* ordered Cd₀.₅Hg₀.₅Se₀.₅Te₀.₅ (space group R3m), +1% (0001) biaxial strain: DFT-PBEsol mean atomic volume 31.7 Å³/atom
* AgIrHf₂ (space group P4/mmm): MACE-MPA-0 (machine-learned potential) elastic tensor component C44 58.56 GPa, VRH Poisson's ratio 0.407, longitudinal sound speed in the polycrystalline material 3.612 km/s, transverse sound velocity vt of the polycrystalline aggregate 1.431 km/s, Debye temperature from elastic constants 182.5 K
* Ir₂CaSiP (space group I4mm): rSCAN mean atomic volume 16.2 Å³/atom
* ordered K₁.₅Rb₀.₅Se₀.₅Te₀.₅ (space group R3m): DFT-PBEsol static dielectric constant ε0 6.2
* Ga₂BAs₃ (space group I4̄m2): DFT-HSE06 calculated smallest direct gap 1.373 eV
* TlRbCs₂Cl₄ (space group I4/mmm), ε_[001] = -1%, uniaxial: DFT-HSE06 calculated smallest direct gap 4.977 eV, energy relative to the unstrained structure 0.390 meV/atom, σ (uniaxial, tension positive) -0.323 GPa
* Y₃MgO (space group Pm3̄m): DFT (LDA) (remark: without LO-TO splitting) ω_max(Γ) 391 cm^-1
* GaYN₂ (space group P3m1): PET-OMat-S (machine-learned potential) arithmetic mean of the Voigt and Reuss shear moduli 33.84 GPa, Young's modulus E in the Hill approximation 92.77 GPa, elastic tensor component C11 167.9 GPa, elastic tensor component C12 92.13 GPa, elastic tensor component C13 96.53 GPa, elastic tensor component C33 172.3 GPa
* Nb₄N₃ (space group Cmmm): DFT-r2SCAN theoretical density 8.249 g/cm^3, ⟨dNN⟩ 2.189 Å, cell parameter a 6.260 Å, lattice parameter b 8.714 Å, lattice parameter c 3.053 Å, mean distance between the Nb site and its first-shell neighbors 2.204 Å; vs experiment: NbN0.75 (alloy, γ, I4/mmm): density = 8.32 g/cm³ (pycnometric)
* SnGe₄C (space group P3m1): DFT-PBEsol density of states N(E) averaged over approximately EF ± 0.2 eV 0.213 states/eV per atom, arithmetic mean of the Voigt and Reuss shear moduli 35.51 GPa, Young's modulus E in the Hill approximation 91.09 GPa, elastic tensor component C11 107.7 GPa, elastic tensor component C12 48.81 GPa, elastic tensor component C13 40.10 GPa
* Ti5Si (space group R32): DFT-PBEsol (remark: without LO-TO splitting) ω_max(Γ) 392 cm^-1
* AlCuRu₂ (space group Fm3̄m): DFT-r2SCAN lowest ω_opt(Γ) (< 0 if imaginary) 153.2 cm^-1
* CoSbS (space group Pca2₁): DFT-r2SCAN mean atomic volume 16.6 Å³/atom; vs experiment: CoSbS (Pmn21): volume = 17.15 Å³/atom (diffraction)
* Si₂N₂O (space group Cmc2₁), -3% (010) biaxial strain: DFT-PBEsol energy relative to the unstrained structure 21.01 meV/atom, average in-plane stress (tensile positive) -9.380 GPa
* ordered W₀.₅Mo₀.₅Ru (space group Cmmm), in the unit cell of WMoPt₂: DFT (LDA) density of states N(E) averaged over approximately EF ± 0.2 eV 1.181 states/eV per atom, average Fermi velocity 4.547 10⁵ m/s
* InAl4PAs4 (space group R3m), +1.5% uniaxial strain along [0001], other dimensions held: DFT-PBEsol (remark: doubtful) static dielectric constant ε0 12.5
* Ga₄HgAs₄S (space group R3m): DFT-HSE06 calculated smallest direct gap 1.134 eV
* Pb3MgSe2Te2 (space group R3m): PET-MAD-S 1.6 (machine-learned potential) (remark: without LO-TO splitting) ω_max(Γ) 220 cm^-1
* Sc₆Mg₂C (space group Fm3̄m): DFT-PBEsol VRH Poisson's ratio 0.308
* ordered Zr₀.₅Ti₀.₅AgSi₂ (space group P4mm): PET-OMAD-S (machine-learned potential) B0 127 GPa
* rutile GeO₂, +4.5% shear, axes [001] and [110]: DFT-r2SCAN (remark: without LO-TO splitting) ω_max(Γ) 857 cm^-1; vs experiment: unstrained GeO2 (rutile, P42/mnm): highest zone-centre phonon = 870 cm⁻¹ (single crystal, B2g, Raman)
* Ag₃Li (space group Pm3̄m): DFT (LDA) (remark: doubtful) density of states N(E) averaged over approximately EF ± 0.2 eV 0.338 states/eV per atom, average Fermi velocity 9.364 10⁵ m/s
* NaRhTe2 (space group R3m): PET-OMat-S (machine-learned potential) elastic tensor component C44 6.57 GPa, VRH Poisson's ratio 0.360, longitudinal sound speed in the polycrystalline material 2.996 km/s, transverse sound velocity vt of the polycrystalline aggregate 1.401 km/s, Debye temperature from elastic constants 158.2 K
* ordered Rb₀.₅K₁.₅NaAs (space group P3m1): r²SCAN-L enthalpy of formation -0.47 eV per atom
* Cu2IrAg (space group P4/mmm): DFT-r2SCAN lowest ω_opt(Γ) (< 0 if imaginary) 29.17 cm^-1
* PH2F3 (space group Cmcm), at 0.5 GPa: GLLB-SC calculated bandgap energy 10.77 eV
* Mg₃PBrI₂ (space group Pm): rMGGAC calculated smallest direct gap 3.495 eV
* ordered Sr₀.₅Ca₀.₅GeSe₂ (space group P2/m), -2.4% (001) biaxial strain: PET-OMat-S (machine-learned potential) energy relative to the unstrained structure 7.841 meV/atom, average in-plane stress (tensile positive) -2.075 GPa
* CsCl-type AlPd, +2.4% (001) biaxial strain: r²SCAN+rVV10 (remark: doubtful: the k-mesh, or the interpolation on it, may be too coarse) mean atomic volume 14.3 Å³/atom
* ordered Cd₀.₂₅Hg₀.₇₅Se₀.₇₅Te₀.₂₅ (space group Cm): PET-OMAD-S (machine-learned potential) Debye temperature from elastic constants 141.0 K
* GeSn₆C (space group P3m1), -1.2% (0001) biaxial strain: DFT-r2SCAN cell parameter a 4.228 Å, lattice parameter c 14.53 Å, theoretical density 5.882 g/cm^3, ⟨dNN⟩ 2.533 Å, shortest C–neighbor distance in the first coordination shell 2.207 Å, longest C bond length in the first coordination shell 2.207 Å
* RuAsSe (space group P2₁/c): PET-OMat-S (machine-learned potential) average κL at 300 K 26.20 W/m·K, average κL at 300 K (isotopically pure) 28.57 W/m·K